Calculated properties

* C₃N₄Ti₇ (I4mm), at 4.5 GPa: PBEsol volume 9.4 Å³/atom
* Bi2TaPO8 (Cm): PBE volume 12.6 Å³/atom
* I₃In₄Sb₃ (P2/m), biaxially strained by -0.75% in the (001) plane: PET-MAD-S 1.6 (machine-learned potential) volume 34.4 Å³/atom
* ordered Sc₀.₅Al₀.₅N (P3m1): PET-OMat-S (machine-learned potential) volume 12.6 Å³/atom
* SSeW (P6̄m2), P6̄m2 site ordering, fraction of unlike pairs = 35%: PET-OMAD-S+D3(BJ) (machine-learned potential) volume 17.6 Å³/atom
* mercury sulfide (P6₃mc): Stillinger-Weber (force field) volume 25.1 Å³/atom; vs experiment: HgS (F-43m): volume 25.05 Å³/atom (diffraction)
* La2AgGa (P4/mmm), at 6 GPa: PBEsol volume 23.7 Å³/atom
* cesium lithium vanadium sulfide (Cs₂LiVS₄) (Fddd): LDA volume 27.6 Å³/atom; vs experiment: volume 29.98 Å³/atom (diffraction)